Computed values

formula  space group  functional  remark  V/N [Å3/atom]  experiment
ordered MgCl$_{0.5}$Br$_{1.5}$  P2/m  SevenNet-0+D3(BJ) (machine-learned potential)  -  25.8  -
monoclinic HNaO  -  AM05  doubtful  10.8  volume = 10.98 Å³/atom (diffraction)
cubic BaO$_{3}$Ti  Pm$\bar{3}$m  r2SCAN meta-GGA  -  12.7  volume = 12.86 Å³/atom (diffraction)
Al$_{2}$Co  P$\bar{3}$m1  EAM (force field)  doubtful: it relaxed to a cell whose proportions differ from the given one's by over 8%  14.6  -
Al$_{4}$CuPt  P4/mmm  PET-MAD-S 1.6 (machine-learned potential)  -  16.7  -
B$_{2}$LaRu$_{3}$  P6/mmm  MACE-MPA-0 (machine-learned potential)  -  14.0  volume = 13.63 Å³/atom (diffraction)
Al$_{6}$AsP$_{2}$Sb$_{3}$  P31m  r2SCAN meta-GGA  -  25.2  -
zinc-blende CdS  F$\bar{4}$3m  RPBE  -  27.2  volume = 24.81 Å³/atom (diffraction)
ordered Sn$_{0.5}$Si$_{0.5}$C  P3m1  DFT (PBE)  -  13.4  -
GaTe$_{2}$Tl  I4/mcm  PET-OMat-S (machine-learned potential)  -  32.5  volume = 30.48 Å³/atom (diffraction)
Ge3N4  I-43d  r2SCAN meta-GGA  -  11.3  -
Ca$_{3}$Hf$_{4}$O$_{12}$Sn  Im$\bar{3}$  DFT (PBEsol)  -  13.0  -